{"compound": "Li₅PH₂", "space_group": "P4/mmm", "method": "PET-OMat-S+D3(BJ) (machine-learned potential)", "softest optical mode frequency at q = 0 (negative if unstable) [cm-1]": 253.5}
{"compound": "ordered Ga₀.₅Al₀.₅As₀.₈₇₅Sb₀.₁₂₅", "space_group": "Pm", "system": "-1% [001] uniaxial strain", "method": "PBEsol", "calculated band gap [eV]": 0.39}
{"compound": "SnCdS₂", "space_group": "P4mm", "system": "at 1.5 gigapascals", "method": "LDA", "remark": "doubtful", "D(E) averaged from about 0.2 eV below to about 0.2 eV above EF [states/eV per atom]": 0.228}
{"compound": "Hf₅Ga₃", "space_group": "P6₃/mcm", "system": "ε_biax = -1.2% in the (0001) plane", "method": "PBE", "D(E) averaged from about 0.4 eV below to about 0.4 eV above EF [states/eV per atom]": 0.671}
{"compound": "ordered In₀.₇₅Al₀.₂₅N", "space_group": "P-43m", "method": "PBEsol", "calculated band gap [eV]": 0.49}
{"compound": "Nb₂O₅ (niobium pentoxide)", "space_group": "Cmmm", "lab value": "Nb2O5 (phase not stated): density = 4.55 g/cm³", "method": "PBE", "cell parameter a [Å]": 3.851, "lattice parameter b [Å]": 13.18, "c lattice constant [Å]": 3.881, "D_calc [g cm⁻³]": 4.481, "mean NN distance [Å]": 1.943}
{"compound": "PtPdGeSi", "space_group": "Pm", "system": "-3% [100] uniaxial strain", "method": "r²SCAN", "D(E) averaged from about 0.2 eV below to about 0.2 eV above EF [states/eV per atom]": 0.235}
{"compound": "ordered CsPbCl₁.₅Br₁.₅", "space_group": "P-4m2", "lab value": "CsPbCl1.5Br1.5 (alloy, Pnma): band gap = 2.72 eV", "method": "HSE03", "calculated band gap [eV]": 2.19}
{"compound": "Ti₃InN₄", "space_group": "Pm-3m", "method": "PBE", "Poisson's ratio (Hill)": 0.255, "polycrystalline longitudinal elastic wave velocity vl [km s⁻¹]": 8.254, "polycrystalline transverse sound velocity [km s⁻¹]": 4.733, "Debye temperature from elastic constants [K]": 714.5}
{"compound": "NbSiC₂", "space_group": "R3m", "method": "PET-OMat-S (machine-learned potential)", "polycrystalline shear modulus in the Voigt-Reuss-Hill approximation [GPa]": 78.80, "modulus of elasticity (Hill average) [GPa]": 206.9, "elastic stiffness coefficient c11 [GPa]": 323.8, "elastic stiffness coefficient c12 [GPa]": 107.3, "elastic stiffness coefficient c13 [GPa]": 105.2, "elastic stiffness coefficient c33 [GPa]": 381.1}
{"compound": "ordered Mg₀.₂₅Cd₀.₃₇₅Hg₀.₃₇₅O", "space_group": "Pm", "method": "PBEsol", "ΔHf [eV/atom]": -1.10}
{"compound": "CuGaAsCl", "space_group": "I2₁2₁2₁", "method": "r²SCAN", "remark": "doubtful: it includes the strain energy of another functional's geometry", "ΔHf [eV/atom]": -0.36}
{"compound": "La₂NiSiO₆", "space_group": "P4/mmm", "system": "at 6 gigapascals", "method": "rev-vdW-DF2", "calculated band gap [eV]": 0.00}
{"compound": "ordered Ge₀.₅Si₂Sn₀.₅C₂", "space_group": "P3m1", "system": "ε_biax = +1% in the (10-10) plane", "method": "PBEsol", "D(E) averaged from about 0.2 eV below to about 0.2 eV above EF [states/eV per atom]": 0.194, "ΔE vs. the undeformed cell [meV per atom]": 2.633, "average in-plane stress (tensile positive) [GPa]": 3.191}
{"compound": "low cristobalite (silica)", "method": "PBEsol", "total energy with respect to the P3221 structure [meV per atom]": -1.52}
{"compound": "ZnSiSb₂", "space_group": "P3m1", "system": "+2.4% [0001] uniaxial strain", "method": "SevenNet-0 (machine-learned potential)", "average volume per atom [Å3/atom]": 28.7}